First-principles data

Compound & Symmetry & Case & Theory & Remark & Result & expt. \\
\hline
tetragonal CuTaGe2 & P4/nmm, no. 129 & neutral antisite copper on the tantalum sublattice, 32-atom cell, from the pure elements & MACE-MPA-0 (machine-learned potential) & - & E_f 2.05 eV & - \\
Si2GeO6 & C2 & - & DFT-r2SCAN & doubtful: two programs disagree under PBEsol & isotropic Poisson ratio (VRH) 0.158 & - \\
(10-10)-oriented hexagonal PtAs surface & P6_3/mmc, no. 194 & 6.7 Å film & DFT-HSE06 & - & calculated bandgap 0.00 eV & - \\
tetragonal KCs3S2 & P-4m2, no. 115 & neutral antisite cesium on the potassium sublattice, 24-atom cell & DFT-r2SCAN & - & average displacement of first-nearest-neighbor atoms away from the defect site 0.087 Å; largest atomic shift in the host crystal 0.088 Å & - \\
TaNb8 & - & (100) film, about 10 Å thick & DFT-PBEsol & - & density of states within about 0.2 eV of the Fermi energy 0.954 states/eV per atom & - \\
hexagonal InTi2 & P6_3/mmc, no. 194 & - & DFT-PBEsol & - & wavenumber of the lowest-lying optical phonon at the Brillouin zone centre (negative if imaginary) 46.87 1/cm & - \\
(1 0 0)-oriented orthorhombic Au3Rb5O2 surface & Pbam, no. 55 & 7.3 Å film & DFT-HSE06 & - & calculated bandgap 1.83 eV & - \\
Sc2Sb & P4/nmm & (101) surface, 11.0 Å film & DFT (LDA) & - & density of states within about 0.2 eV of the Fermi energy 1.475 states/eV per atom & - \\
BaScTe3 & C2/m & (001) surface, 8.1 Å film & HISS+SOC & - & CBM depth below vacuum 4.23 eV & - \\
hexagonal Hf4GeC2Bi & P-6m2, no. 187 & neutral nitrogen at an interstitial site, 32-atom cell, from the pure elements & r2SCAN+SOC & doubtful: it includes the strain energy of another functional's geometry & E_f -0.74 eV & - \\
trigonal Ga2Au2MgSr & P-3m1, no. 164 & - & TM & - & density of states within about 0.2 eV of the Fermi energy 0.357 states/eV per atom & - \\
rorisite (CaFCl) & P4/nmm, no. 129 & neutral chlorine monovacancy, under +1.2% of biaxial strain in the (001) plane, 24-atom cell & GW (G0W0@r2SCAN) & - & calculated widest gap in the density of states around EF 4.925 eV; calculated E_LUMO − E_HOMO 2.134 eV & - \\
(10-10)-oriented hexagonal Ca3STe2 surface & P6_3/mmc, no. 194 & 7.3 Å film & r2SCAN+SOC & doubtful: the cells may differ in a second way, such as a distortion that only some of them made, so their differences needn't come from the stated change & surface energy 0.82 J m⁻² & - \\
Ag2GeS3 & P21/c & - & DFT-PBEsol & - & average electron effective mass 0.18 m0 & - \\
rhombohedral Al4Pt2Rh & R-3m, no. 166 & - & PET-OMat-S (machine-learned potential) & - & Hill shear modulus 81.80 GPa; Hill-averaged Young's modulus 209.3 GPa; elastic constant C11 272.2 GPa; elastic constant C12 108.3 GPa; elastic constant C13 100.5 GPa; elastic constant C33 262.4 GPa & - \\
(1 0 1)-oriented tetragonal Mo5W4Zr surface & P4/mmm, no. 123 & 6.2 Å film & HISS & doubtful: it includes the strain energy of another functional's geometry & surface energy 3.84 J m⁻² & - \\
Ni3Zn2O8 & C2/m & S substituting for O (next to 3 Ni), 12.5% S & DFT-r2SCAN & - & net spin magnetisation per cell 2 Bohr magnetons; largest on-site spin moment 0.704 Bohr magnetons & - \\
gamma-molybdenum monocarbide & - & molybdenum-site silicon, 1 in 18 & DFT-r2SCAN & - & density of states within about 0.4 eV of the Fermi energy 0.279 states/eV per atom & - \\
rhombohedral Y3LaBa3O9 & R3, no. 146 & - & mBEEF & - & average electron effective mass 0.55 m0 & - \\
tetragonal SnZn4Au3Ba2 & P-4m2, no. 115 & neutral carbon at an interstitial site, 30-atom cell, from the pure elements & BEEF-vdW & doubtful: it includes the strain energy of another functional's geometry & E_f 2.75 eV & - \\
trigonal Pt3SnS4Se4 & P3m1, no. 156 & neutral antisite sulfur on the platinum sublattice (site 2 of 3), 48-atom cell, from the pure elements & r2SCAN+D3(BJ) & - & E_f 2.19 eV & - \\
monoclinic BiScS2 & C2/c, no. 15 & - & r2SCAN+SOC & - & density of states within about 0.4 eV of the Fermi energy 0.153 states/eV per atom & - \\
(11-20)-oriented hexagonal Cu3Ni surface & P-6m2, no. 187 & 5.0 Å film & DFT-r2SCAN & - & net magnetization 0.12 μB per atom & - \\
Sr2Pb4O4BrCl3 & P1 & - & DFT (LDA) & - & formation energy -2.05 eV/atom & - \\
ThCr2Si2-type Rh2BaAs2 & - & - & DFT-PBEsol & - & density of states within about 0.4 eV of the Fermi energy 0.651 states/eV per atom & - \\
SbVO4 & I41md & neutral V vacancy, 24-atom cell & DFT-PBEsol & - & density of states within about 0.4 eV of the Fermi energy 0.181 states/eV per atom; near-EF spin polarization 65.29 %; net spin magnetisation per cell 2.933 Bohr magnetons; largest on-site spin moment 0.940 Bohr magnetons & - \\
Ru & R-3m & (0001) surface, 10.7 Å film & OFR2 & - & work function 4.98 eV & Ru (P63/mmc): work function = 5.4 eV ((0001) face) \\
KNbO3 & Pm & Zn substituting for Nb, 1 in 8 & PET-OMat-S+D3(BJ) (machine-learned potential) & - & substitutional energy 9.60 eV & - \\
CsPb2Cl5 & Immm & (100) surface, 6.5 Å film & r2SCAN+rVV10 & - & surface energy 0.33 J m⁻² & - \\
monoclinic Al3GaN3P & Cm, no. 8 & - & RS-DDH & - & calculated widest gap in the density of states around EF 1.288 eV; calculated E_LUMO − E_HOMO 1.288 eV & - \\
trigonal SnInSb & P3m1, no. 156 & tin-site gallium, 16.7% Ga & DFT-HSE06 & - & density of states within about 0.4 eV of the Fermi energy 0.322 states/eV per atom & - \\
monoclinic Zr2Hf4CN5 & C2/m, no. 12 & neutral hafnium monovacancy, 36-atom cell & HSEsol & - & density of states within about 0.4 eV of the Fermi energy 0.175 states/eV per atom & - \\